Simulation summary

| Crystal | Space group | System | observed | Theory | Remark | Result |
|---|---|---|---|---|---|---|
| Cs2PdI2Cl4 | I4/mmm | neutral Cs vacancy, 36-atom cell, from the pure elements | - | DFT (r2SCAN) | - | ΔEf 5.02 eV |
| MgCd3Zn2O6 | R3 | Al replacing Mg, 1 in 4 | - | DFT (r2SCAN) | - | substitutional energy -1.16 eV |
| Ag3Al5 | P4mm | - | - | SOGGA | - | near-Fermi-level density of states (DOS, window half-width ≈ 0.4 eV) 0.308 states/eV per atom |
| HfNbAg (100) surface | P4/nmm | 8.5 Å film | - | DFT (r2SCAN) | - | average nearest-neighbour interatomic distance 2.807 Å; film thickness t from the outermost nuclear positions 6.969 Å; minimum nearest-neighbour distance 2.693 Å |
| Hf2CrB6 | P6/mmm | (10-10) surface, 13.8 Å film | - | hybrid DFT (HSE06) | doubtful | electron work function 4.40 eV |
| HfCo6Ga5 | Cmmm | - | - | hybrid DFT (HSE06) | - | calculated energy gap 0.00 eV |
| Ga3AlN3P | Pm | neutral N interstitial, 32-atom cell, from the pure elements | - | MACE-MPA-0 (machine-learned potential) | - | ΔEf 1.42 eV |
| Ca5Ir3O12 | P-62m | - | - | vdW-DF-cx | doubtful: it includes the strain energy of another functional's geometry | ΔEf -2.24 eV/atom |
| LaAu3Ge | Cm | - | - | DFT (PBEsol) | - | length of lattice vector a 7.279 Å; length of lattice vector b 6.481 Å; lattice parameter c 5.369 Å; ρ 12.75 g/cm³; average nearest-neighbour interatomic distance 2.653 Å; lattice angle β of the conventional cell 124.4 deg |
| Sr4YSe5 | I4/m | - | - | MS-PBEl | - | near-Fermi-level density of states (DOS, window half-width ≈ 0.4 eV) 0.265 states/eV per atom |
| CoNi3Ge2Si2 | Amm2 | Pt substituting for Co, 1 in 4 | - | hybrid DFT (HSE06) | - | substitutional energy -1.02 eV |
| TiFe3C | Pm-3m | - | - | HSE12s | - | near-Fermi-level density of states (DOS, window half-width ≈ 0.4 eV) 0.037 states/eV per atom |
| LaNiSb | P6_3/mmc | - | - | DFT (r2SCAN) | - | near-Fermi-level density of states (DOS, window half-width ≈ 0.4 eV) 0.511 states/eV per atom |
| Cd5ZnSTe5 | P3m1 | neutral antisite S on the Te sublattice (site 2 of 5), 36-atom cell | - | hybrid DFT (HSE06) | - | calculated maximum gap around the Fermi energy 1.027 eV; calculated ε(lowest unoccupied) − ε(highest occupied) 1.027 eV |
| La3MnRu5Sb6 | P2 | far pair | - | optPBE-vdW | doubtful: it includes the strain energy of another functional's geometry | pair interaction energy (negative = attractive) 0.115 eV |
| RbAgI2 | I-4m2 | - | - | SevenNet-0 (machine-learned potential) | - | minimum optical phonon frequency ω_min at the Γ point (imaginary modes negative) 30.63 cm-1 |
| LaYO3 | P-6m2 | neutral Y vacancy, 30-atom cell, from the pure elements | - | DFT (r2SCAN) | - | ΔEf 12.93 eV |
| SrAg2Zn | R3m | neutral H at an interstitial site, 32-atom cell | - | DFT (PBEsol) | - | near-Fermi-level density of states (DOS, window half-width ≈ 0.4 eV) 0.415 states/eV per atom |
| Ca3MnNiO6 | R-3c | - | a = 9.096, c = 10.567 Å (K4CdCl6 type) | DFT (r2SCAN) | not the ground state | length of lattice vector a 9.102 Å; lattice parameter c 10.49 Å |
| Ti3V3C5N | P4/mmm | neutral vanadium vacancy (next to 6 C), 48-atom cell | - | r2SCAN+D3(BJ)-ATM | doubtful | near-Fermi-level density of states (DOS, window half-width ≈ 0.4 eV) 0.385 states/eV per atom; near-EF spin polarization 12.44 %; cell spin magnetic moment 2.166 μB; maximum local spin moment 1.002 μB |
| Ni3Cu (010) surface | C2/m | 6.2 Å film | - | MEAM (force field) | - | surface energy per unit area 1.83 J/m² |
| Ti2GeO6 | C2/c | (110) surface, 7.7 Å film | - | DFT (PBEsol) | - | IP 8.00 eV |
| CsNaHgF6 | P312 | (11-20) surface, 8.9 Å film | - | DFT (PBEsol) | - | IP 7.61 eV |
| Au5Ag6Ga (001) surface | Immm | 6.0 Å film | - | DFT-LDA | - | electron work function 4.98 eV |
| SrHN | Pnma | (010) surface, 3.9 Å film | - | DFT-LDA | - | electron affinity χ 1.02 eV |
| scheelite ScVO4 (001) surface | - | 10.5 Å film | bulk ScVO4 (I41/amd): optical gap = 3.49 eV (77 K, lowest band of the luminescence excitation spectrum) | DFT (r2SCAN) | - | calculated energy gap 2.78 eV |
| AgNiS2 (11-20) surface | P6_3/mmc | 5.0 Å film | - | hybrid DFT (HSE06) | - | electron work function 5.34 eV |
| Hg5O4Cl2 | Ibam | - | - | hybrid DFT (HSE06) | - | calculated maximum gap around the Fermi energy 1.447 eV; calculated ε(lowest unoccupied) − ε(highest occupied) 1.447 eV |
| Ca2RhPdN | P4/mmm | - | - | optPBE-vdW | - | near-Fermi-level density of states (DOS, window half-width ≈ 0.4 eV) 0.441 states/eV per atom |
| Rh2NiAl | Fm-3m | (110) surface, 4.2 Å film | - | r2SCAN+SOC | - | total magnetic moment per atom 0.55 μ_B/atom |
| PbSn2Se2Te | P3m1 | - | - | DFT (PBEsol) | - | minimum optical phonon frequency ω_min at the Γ point (imaginary modes negative) 39.02 cm-1 |
| Ti5Rh3 | Im-3m | neutral Rh vacancy, 32-atom cell, Rh-rich | - | DFT (r2SCAN) | - | ΔEf 2.88 eV |